First-principles data

MnPd$_4$Zn (0 1 0) [P2$_1$/m], 6.2-Å-thick slab
functional: DFT (PBE)
remark: not the ground state
magnetic moment per atom: 0.8 μB per atom

zinc-blende GaAs [F-43m]
functional: DFT (PBE)
cell volume per atom: 24 Å³/atom
lab value: volume 22.59 Å³/atom (diffraction)

CrOCl, substitutional Se impurity at the Cl site ($\mathrm{Se_{Cl}}$) in a sheet, x_Se = 25%
functional: r2SCAN meta-GGA
remark: doubtful
IP: 5.8 eV

Ge$_3$Si$_3$N$_8$ [P-6], neutral Ge monovacancy ($\mathrm{V_{Ge}}$), supercell size: 28 atoms
functional: DFT (PBEsol)
total spin moment m$_s$ of the cell: 3.946 Bohr magnetons
maximum spin magnetic moment on a single atom: 0.573 Bohr magnetons

CaWO$_4$ (0 0 1) [I4$_1$/a], 8.6-Å-thick slab
functional: HSE06@PBE
IP: 8.9 eV

SrCaGe [Pnma]
functional: PET-MAD-S 1.6 (machine-learned potential)
cell volume per atom: 30 Å³/atom
lab value: volume 30.77 Å³/atom (diffraction)

Al$_2$In$_2$GaP$_5$ [Pm], neutral antisite Al on the P sublattice ($\mathrm{Al_{P}}$) (site 6 of 10), supercell size: 40 atoms
functional: DFT (PBE)
remark: doubtful
total spin moment m$_s$ of the cell: 0.392 Bohr magnetons
maximum spin magnetic moment on a single atom: 0.042 Bohr magnetons

WMoC (0 0 1) [P2$_1$2$_1$2], 18.1-Å-thick slab
functional: DFT (PBE)
density of states N(E) averaged over approximately E$_F$ ± 0.2 eV: 0.583 states/eV per atom

CoRu (11-20) [R-3m], 9.0-Å-thick slab
functional: DFT (PBEsol)
vacuum work function: 4.5 eV

CdI2-type SnSe$_2$, 2D sheet, 3L
functional: PBE+D3(BJ)
IP: 5.9 eV

LiVF3 [R3c]
functional: DFT (PBEsol)
a-axis lattice constant: 5.143 Å
c: 14.01 Å
density: 3.567 g/cm³
avg. NN distance r$_{NN}$: 1.939 Å
mean nearest-neighbour (NN) distance of vanadium for a coordination number of 6: 2.061 Å

GeSi$_2$N$_4$ [R3m]
functional: HSE06@PBE
computed largest energy gap near the Fermi level: 3.868 eV
computed occupied-unoccupied gap: 3.868 eV

Sn$_4$Si$_3$GeO$_{16}$ [Immm]
functional: rigid-ion Morse (force field)
cell volume per atom: 10 Å³/atom

α-GeSe [Pnma], 2D sheet, 1L
functional: PET-OMat-S (machine-learned potential)
remark: doubtful: it includes the strain energy of another functional's geometry
formation energy from the elements: -0.2 eV/atom

orthorhombic ZnGeN2 [Pna21], (010) surface, 9.7 Å film
functional: DFT (PBE)
surface energy: 1.6 J/m2

InGaAlP$_3$ [Cm]
functional: r²SCAN+D3(BJ)
computed minimum direct band gap: 2.029 eV

YIn2Cu3O6 [C2/m], (010) surface, 15.2 Å film
functional: DFT (PBE)
electron affinity χ: 3.8 eV

BaPbTi$_2$O$_6$ [I4mm]
functional: r2SCAN meta-GGA
cell volume per atom: 13 Å³/atom

Sc$_2$PBr$_2$Cl [Pmmm]
functional: DFT (PBE)
density of states N(E) averaged over approximately E$_F$ ± 0.4 eV: 0.326 states/eV per atom
arithmetic mean of the Voigt and Reuss shear moduli: 32.90 GPa
E$_{VRH}$: 82.66 GPa
highest Γ-point phonon frequency of the simulation cell: 248.7 1/cm
energy of mixing ΔE$_{mix}$ (reference states: Sc$_2$PBr$_3$ and Sc$_2$PCl$_3$, both in space group P4/mmm): 20.01 meV/atom

CdMg$_5$Te$_6$ [C2], substitutional Al impurity at the Mg site ($\mathrm{Al_{Mg}}$) (site 3 of 3), 1/15 substitution
functional: PBE+D3(BJ)-ATM
substitution energy: 1.4 eV

Al3InGaAs5 [Pm]
functional: DFT (PBEsol)
directionally averaged hole effective mass (harmonic mean): 0.164 m_e
energy of mixing ΔE$_{mix}$ (reference states: In$_4$GaAs$_5$ and Al$_4$GaAs$_5$, both in space group Cm): 5.652 meV/atom

SnGe$_4$Se$_2$Te$_3$ (0 1 0) [Cm], 8.2-Å-thick slab
functional: DFT (PBE)
remark: doubtful: it includes the strain energy of another functional's geometry
surface energy: 0.2 J/m2

HfZrTi$_2$O$_8$ (1 0 0) [Imm2], 10.1-Å-thick slab
functional: HSE03
electron affinity χ: 4.9 eV

WMo$_6$ [C2/m]
functional: DFT (PBE)
cell volume per atom: 16 Å³/atom

WMoGeSi$_3$ [Amm2], neutral antisite W on the Mo sublattice ($\mathrm{W_{Mo}}$), supercell size: 36 atoms
functional: DFT (PBEsol)
density of states N(E) averaged over approximately E$_F$ ± 0.4 eV: 0.156 states/eV per atom

MgZn$_3$O$_4$ [P-43m], neutral Zn monovacancy ($\mathrm{V_{Zn}}$), supercell size: 32 atoms
functional: DFT (PBE)
average outward relaxation of the first-neighbor shell around the defect: 0.224 Å
displacement d$_{max}$ of the most displaced host atom: 0.226 Å

Si$_2$GeSn [R3m], substitutional C impurity at the Ge site ($\mathrm{C_{Ge}}$), 1/7 substitution
functional: DFT (PBE)
a-axis lattice constant: 4.053 Å
c: 19.98 Å
doped-site bond distance d$_{avg}$, averaged over the 4 nearest neighbours: 2.160 Å
volume change per atom: -4.469 %

TaW, (100) thin film, slab thickness of about 8 Å
functional: DFT (PBEsol)
vacuum work function: 3.4 eV

skippenite (Bi2Se2Te) [R-3m], sheet, 2 layers
functional: PBE+D3(BJ)
computed band-gap energy: 0.7 eV
lab value: bulk Bi2Se2Te (alloy, R-3m): band gap 0.25 eV (ARPES at 10-80 K)

SnPtS4 [C2/m], sheet, 2 layers
functional: DFT-LDA
conduction-band effective mass: 0.56 m_e

TaNbN [P31m], substitutional O impurity at the N site ($\mathrm{O_{N}}$) (site 2 of 2), 1/9 substitution
functional: SevenNet-l3i5 (machine-learned potential)
substitution energy: 0.0 eV

CoCu2 [I4/mmm], (001) surface, 5.5 Å film
functional: DFT-LDA
vacuum work function: 5.1 eV